Simulation summary

Task: estimate the GGA-PBEsol result for HfZr<sub>2</sub>NbO<sub>8</sub> (P-4m2, No. 115) (+1.5% (110) biaxial strain).
Answer: unit-cell parameter a 3.579 angstrom, lattice constant c 10.37 angstrom, crystal density 7.274 g/cm³, mean nearest-neighbor separation 2.059 angstrom, minimum first-shell coordination distance d<sub>min</sub> of Zr 2.068 angstrom and distance from Zr to its farthest first-shell neighbor 2.070 angstrom

Task: estimate the GGA-PBEsol result for PbSiC<sub>2</sub> (P3m1, No. 156).
Answer: cell volume per atom 13.9 Å³ per atom

Q: What does HSE06@PBE give for O3-NaRhO2 (R-3m)?
A: The computed minimum vertical band gap is 3.271 eV.
When NaRhO2 (R-3m) is measured, the band gap is 1.8 eV (298 K, UV-vis diffuse reflectance).

Q: What does r²SCAN give for Ca<sub>2</sub>SbH (P-6m2, No. 187) (under 6 GPa)?
A: The unit-cell parameter a is 4.882 angstrom, the lattice constant c is 5.698 angstrom, the crystal density is 2.865 g/cm³, the mean nearest-neighbor separation is 2.819 angstrom and the average Sb-site bond length (5 nearest neighbors) is 2.831 angstrom.

Q: What does GGA-PBE give for CaMn2Ga3 (Cmcm)?
A: The magnetic moment is 0.00 μ_B/atom.

Q: What does GGA-PBE give for BaSrCoNiO<sub>5</sub> (Pmmm, No. 47)?
A: The distance from Ba to its farthest first-shell neighbor is 2.795 angstrom.

Q: What does PET-OMat-S (machine-learned potential) give for Na<sub>5</sub>LiS<sub>6</sub> (Amm2, No. 38) (remark: without LO-TO splitting)?
A: The highest optical phonon frequency at Γ is 467 1/cm.

Q: What does DFT-LDA give for B1 magnesium monoxide (+1.5% uniaxial deformation along [111])?
A: The cell volume per atom is 9.1 Å³ per atom.
When unstrained MgO (Fm-3m) is measured, the volume is 9.34 Å³/atom (296 K, diffraction).